According to r2SCAN meta-GGA, scheelite-type LuLF has a volume per atom of 11 Å3/atom.
According to r2SCAN meta-GGA, lithium metaborate [P2₁2₁2₁, No. 19] has a volume per atom of 9 Å3/atom. Experiment gives LiBO2 (P21/c) a volume of 9.26 Å³/atom (diffraction).
At the r2SCAN+rVV10 level, MgI2 [P63mc] shows a volume per atom of 34 Å3/atom. As measured, MgI2 (P-3m1) has a volume of 34.18 Å³/atom (150 K, diffraction).
At the r2SCAN meta-GGA level, the calcium cobalt manganese oxide CaCo₂MnO₆ [P6₃/m, No. 176] shows a volume per atom of 11 Å3/atom.
According to DFT (PBE), NbGa4 [Cmcm] has a volume per atom of 17 Å3/atom.
At the r2SCAN meta-GGA level, BaCuBSe3 [P21/c] shows a volume per atom of 26 Å3/atom.
According to r2SCAN+rVV10, CaGaSn [P3m1] has a volume per atom of 26 Å3/atom.
According to r2SCAN+U, Cs2Co2O5 [Cccm] has a volume per atom of 20 Å3/atom.
At the DFT (PBE) level, ZrIrB [Pnma] shows a volume per atom of 14 Å3/atom.
At the r2SCAN+rVV10 level, the iron gallium selenide FeGa₂Se₄ [I4̄, No. 82] shows a volume per atom of 24 Å3/atom.
According to HSE06 hybrid DFT, the thallium calcium bismuth fluoride TlCaBiF₆ [P6̄, No. 174] has a volume per atom of 15 Å3/atom.
At the DFT (PBE) level, carborundum [Pbca, No. 61] shows a volume per atom of 11 Å3/atom. In experiments on SiC (R3m), the volume is 10.33 Å³/atom (diffraction).
According to r2SCAN meta-GGA, the thallium tantalum sulfide TlTaS₃ [Pnma, No. 62] has a volume per atom of 24 Å3/atom. Experimentally, it has a volume of 22.97 Å³/atom (diffraction).
According to r2SCAN meta-GGA, YbLu2ScO6 [R3] has a volume per atom of 13 Å3/atom.
At the r2SCAN meta-GGA level, LiMn₅Au₃ intermetallic [Amm2, No. 38] shows a volume per atom of 16 Å3/atom.
At the r2SCAN meta-GGA level, the lutetium iridium silicide Lu₂Ir₃Si₅ [Ibam, No. 72] shows a volume per atom of 16 Å3/atom.
At the r2SCAN meta-GGA level, the sodium gold telluride Na₃AuTe₂ [R3̄c, No. 167] shows a volume per atom of 31 Å3/atom.
At the r2SCAN meta-GGA level, the rubidium potassium iron oxide RbKFe₂O₄ [I4̄, No. 82] shows a volume per atom of 16 Å3/atom.
According to r2SCAN meta-GGA, the yttrium iron antimonide Y₆FeSb₂ [P6̄2m, No. 189] has a volume per atom of 28 Å3/atom. Measurements on Y6FeSb2 (P-62m) find a volume of 26.85 Å³/atom (diffraction).
At the r2SCAN meta-GGA level, Eu(NH2)2 [I41/amd] shows a volume per atom of 11 Å3/atom.
At the r2SCAN meta-GGA level, Fe2CoNi [Pm-3m] shows a volume per atom of 11 Å3/atom.
According to r2SCAN meta-GGA, uranium(IV) oxysulfide [P4/nmm, No. 129] has a volume per atom of 17 Å3/atom. Measurements on it find a volume of 16.43 Å³/atom (100 K, diffraction).
According to r2SCAN meta-GGA, RbMn2CrO6 [C2/m] has a volume per atom of 12 Å3/atom.
According to r2SCAN meta-GGA, Rb4Cu2Fe4O9 [C2] has a volume per atom of 18 Å3/atom.
At the DFT (PBE) level, La3Sb2Te3 [P63/mcm] shows a volume per atom of 32 Å3/atom.
At the DFT (PBE) level, platinic oxide [P3̄m1, No. 164] shows a volume per atom of 15 Å3/atom.
At the r2SCAN meta-GGA level, the barium praseodymium niobium oxide Ba₂PrNbO₆ [R3̄, No. 148] shows a volume per atom of 16 Å3/atom. In experiments on Ba2PrNbO6 (P21/c), the volume is 15.77 Å³/atom (diffraction).
According to r2SCAN+rVV10, TlRh₂SbO₆ [P6₃/m, No. 176] has a volume per atom of 16 Å3/atom.
At the r2SCAN meta-GGA level, Sr₂MnSbO₆ [I4/mmm, No. 139] shows a volume per atom of 12 Å3/atom.
According to r2SCAN meta-GGA, KGeIO6 [P312] has a volume per atom of 15 Å3/atom.
According to DFT (PBE), the rubidium manganese telluride Rb₂Mn₅Te₆ [Imm2, No. 44] has a volume per atom of 34 Å3/atom.
At the r2SCAN meta-GGA level, TaNbReB [Cmcm] shows a volume per atom of 14 Å3/atom.